DFT results

HfVI6 (C2/m, No. 12), biaxial ε∥ = +0.75%, (0001) plane by r2SCAN+D3(BJ) -> cell volume per atom 38.3 A^3/atom
ZnAl2O4 spinel, biaxial ε∥ = -1%, (001) plane by PET-MAD-S 1.6 (machine-learned potential) -> cell volume per atom 9.3 A^3/atom [lab value: unstrained ZnAl2O4 (Fd-3m): volume = 9.44 Å³/atom (diffraction)]
B1 AlN, +1.6% axial strain in the [111] direction by MEAM (force field) -> cell volume per atom 8.7 A^3/atom [lab value: unstrained AlN (P63mc): volume = 10.43 Å³/atom (diffraction)]
Ta2SiP (P4mm, No. 99) by r²SCAN -> cell volume per atom 15.5 A^3/atom